| Compound | Symmetry | System | Functional | Remark | Volume [Å³/atom] | expt. |
|---|---|---|---|---|---|---|
| MnSi2 | I4/mcm | - | DFT-PBEsol | - | 12.2 | - |
| Al₃LuO₆ | R3̄, No. 148 | - | SevenNet-l3i5+D3(BJ) (machine-learned potential) | - | 9.7 | - |
| In₂NP | Pmc2₁, No. 26 | -1% uniaxial strain along [100] | SevenNet-l3i5+D3(BJ) (machine-learned potential) | - | 19.8 | - |
| GeSiO4 | I41md | - | SevenNet-l3i5 (machine-learned potential) | - | 8.8 | - |
| TiPI | P3m1, No. 156 | at 1 GPa | r2SCAN+rVV10+SOC | - | 23.9 | - |
| Cd₂SrAs₂ | P3̄m1, No. 164 | - | DFT-PBE | - | 26.6 | - |
| Hg₂Li | P6/mmm, No. 191 | - | SevenNet-0 (machine-learned potential) | - | 23.0 | - |
| SrPbTi2O6 | I-42m | at 12 GPa | DFT-PBEsol | - | 11.3 | - |
| greenockite (CdS) | - | -2.4% biaxial strain in the (0001) plane | DFT (LDA) | - | 23.8 | unstrained CdS (P63mc): volume 25.12 Å³/atom (diffraction) |
| Ga4TeSeS2 | P3m1 | -1.2% biaxial strain in the (0001) plane | PBE+D3(BJ) | - | 23.9 | - |
| Sn₂MgO₄ | Imma, No. 74 | - | DFT (LDA) | - | 13.4 | - |
| HfGeSi₂O₈ | I4̄m2, No. 119 | -1.6% biaxial strain in the (001) plane | MACE-MPA-0+D3(BJ) (machine-learned potential) | - | 9.9 | - |
| BaSeO₄ | F4̄3m, No. 216 | at 5 GPa | PET-OMat-S (machine-learned potential) | - | 17.4 | BaSeO4 (Pnma) at ambient pressure: volume 15.65 Å³/atom (diffraction) |
| SnSi2Ge3 | C222 | +1% biaxial strain in the (001) plane | PET-OMat-S (machine-learned potential) | - | 24.6 | - |
| PtAg₃ | Pm3̄m, No. 221 | - | SevenNet-l3i5 (machine-learned potential) | - | 17.3 | - |
| WS2 | P63/mmc | - | SevenNet-0+D3(BJ) (machine-learned potential) | - | 17.4 | volume 17.68 Å³/atom (diffraction) |
| Al2Cu | I4/mmm | -2% uniaxial strain along [100] | DFT-PBEsol | - | 14.1 | unstrained Al2Cu (I4/mcm): volume 14.96 Å³/atom (diffraction) |
| AlPt₃ | Pm3̄m, No. 221 | +1.5% uniaxial strain along [110] | EAM (force field) | - | 15.1 | - |
| Zr₂SrPbO₆ | Cmmm, No. 65 | - | DFT (LDA) | - | 13.6 | - |
| In₃P₂As | Cm, No. 8 | Cm order with 44% unlike pairs | DFT-PBEsol | - | 26.2 | - |
| Cu₂As₂O₇ | C2, No. 5 | - | DFT-PBE | not the ground state | 13.3 | Cu2As2O7 (C2/c): volume 12.40 Å³/atom (293 K, diffraction) |
| ZnMgSiGeO₆ | R3, No. 146 | - | PET-OMat-S (machine-learned potential) | - | 9.7 | - |
| CsCl-type CsBr | - | at 4 GPa | DFT-r2SCAN | - | 34.2 | - |
| AlInScN₃ | Cm, No. 8 | -1.2% biaxial strain in the (001) plane | PET-MAD-S 1.6+D3(BJ) (machine-learned potential) | - | 10.6 | - |
| ScYO3 | R3c | - | DFT (LDA) | - | 12.3 | - |
| fcc Ag | - | - | DFT-PBEsol | - | 16.6 | volume 17.05 Å³/atom (293 K, diffraction) |
| GaIn₂SbAs₂ | Imm2, No. 44 | - | revPBE | - | 30.9 | - |
| rock-salt YSe | Fm-3m | - | PW91 | - | 24.0 | volume 23.19 Å³/atom (diffraction) |
| ordered AlP₀.₅As₀.₅ | P4̄m2, No. 115 | - | PET-OMAD-S (machine-learned potential) | - | 21.6 | - |
| rutile SnO₂ | - | started as Pnnm | MACE-MPA-0 (machine-learned potential) | - | 12.5 | volume 11.92 Å³/atom (diffraction) |
| YLaSb₂ | P4/mmm, No. 123 | - | DFT (LDA) | - | 30.5 | - |
| YInGa2O6 | P-3m1 | -3% biaxial strain in the (0001) plane | DFT-PBEsol | - | 11.6 | - |